First-principles data

ferroelectric LiNbO3 (space group R3c) was studied in MS2, where its calculated smallest direct gap equals 3.723 eV. In the lab, LiNbO3 (R3c) shows a smallest direct gap of 3.8 eV (single crystal, optical absorption).
trigonal Cd2HgS2Se (space group P3m1) (biaxial ε_∥ = -0.8%, (0001) plane) was studied in Stillinger-Weber (force field), where its volume equals 26 Å³ per atom.
Within PBE, CdZn2Te3 (space group C2221) (+0.75% biaxial strain in the (100) plane) is found to have a volume of 32 Å³ per atom.
Within PBEsol, rhombohedral Pt2Co3Si10 (space group R-3m) is found to have a density of states within about 0.4 eV of the Fermi level of 0.236 states/eV per atom.
monoclinic Cd3HgS3Se (space group Pm) (+3% strain along the [001] axis, no transverse cell relaxation) was studied in SevenNet-l3i5 (machine-learned potential), where its energy relative to the unstrained cell equals 5.411 meV/atom and its uniaxial stress, positive in tension equals 2.090 GPa.
Within PBE, tetragonal Ag3In3N2Bi2 (space group P4mm) is found to have a volume of 22 Å³ per atom.
orthorhombic Ba2SbNbO6 (space group Amm2) (under an applied pressure of 7.5 GPa) was studied in r²SCAN, where its lattice constant a equals 8.239 Å, its lattice constant b equals 5.866 Å, its lattice constant c equals 5.869 Å, its density equals 6.853 g/cm³, its mean distance to the nearest neighbour equals 2.167 Å and its mean distance from the Sb site to its 6 nearest neighbours equals 2.111 Å.
Within HSE06, Pb2ZrTiO6 (space group R3m) (remark: doubtful: the step to a band edge, which was taken from another method's bands, may not hold here) is found to have a calculated smallest direct gap of 4.242 eV.
trigonal TiVS3Se (space group P3m1) was studied in LDA (remark: doubtful: it includes the strain energy of another functional's geometry), where its formation energy equals -1.1 eV per atom.
trigonal GaB3N2Sb2 (space group P3m1) was studied in PBEsol, where its volume equals 13 Å³ per atom.
Within PBE0, hexagonal B6N5P (space group P-6m2) (under an applied pressure of 2 GPa) is found to have a calculated smallest direct gap of 0.911 eV.
trigonal silicon carbide (SiC) (space group P-3m1) was studied in PBEsol, where its volume equals 11 Å³ per atom. When SiC (R3m) is measured, the volume is 10.33 Å³/atom (diffraction).